Simulation summary

Compound, Symmetry, System, Functional, Remark, Result, experiment
monoclinic zirconium titanate(001) surface, P2/c, 7.6 Å slab, DFT-LDA, doubtful: it includes the strain energy of another functional's geometry, γ_surf 1.38 J/m^2, -
face-centered cubic cobalt metal(110) surface, -, 15.0 Å slab, DFT (PBE), -, net magnetic moment μ 1.70 μB per atom, -
GST-124, -, "neutral Te-on-Ge antisite defect in a sheet, 28-atom simulation cell", HSE06@PBE, doubtful, electron affinity 3.93 eV, -
cubic AgInLi2, F-43m, "neutral Li-on-In antisite defect, relative to the pure elements, supercell of 32 atoms", WC, doubtful: it includes the strain energy of another functional's geometry, formation enthalpy 0.80 eV, -
C11b molybdenum digermanide(110) surface, -, 7.1 Å slab, DFT (PBE), -, γ_surf 1.63 J/m^2, -
monoclinic AlGa2Se5TeTl3, Cm, -, HSE06@PBE, -, calculated band-gap energy 0.86 eV, -
rhombohedral NaS2Yb(11-20) surface, R-3m, 7.7 Å slab, DFT (PBEsol), 4f levels left out, E_vac − E_VBM 5.11 eV, -
S5SeW3, -, two-dimensional crystal, HSE06 hybrid DFT, -, calculated band-gap energy 2.26 eV, -
CrWB2, Amm2, "(010) surface, 4.5 Å film", DFT (PBE), doubtful, work function 4.52 eV, -
orthorhombic HfIn(010) surface, Pnma, 8.2 Å slab, DFT (PBE), doubtful: it includes the strain energy of another functional's geometry, γ_surf 1.30 J/m^2, -
LiMgF3, Cmcm, -, DFT (PBEsol), -, electron band mass 0.61 m₀, -
AlAuGa, -, "(110) surface slab, ~11 Å thick, outermost Al replaced by Sn", r²SCAN+rVV10, -, work function 4.44 eV, -
calcite-type indium(III) borate, -, "O-site Cl, substituted fraction x = 1/24", r2SCAN meta-GGA, -, calculated max. energy gap near EF 3.030 eV; calculated occupied-unoccupied gap 0.000 eV, undoped InBO3 (R-3c): band gap 5.4 eV (powder)
tetragonal AuNa2, I4/mcm, -, DFT-LDA, -, E_f -0.24 eV/atom, -
monoclinic AlIn3N6Sc2, Cm, -, r2SCAN meta-GGA, -, electron band mass 0.21 m₀, -
rhombohedral AlGaPSb, R3m, -, DFT-LDA, doubtful: it includes the strain energy of another functional's geometry, E_f -0.19 eV/atom, -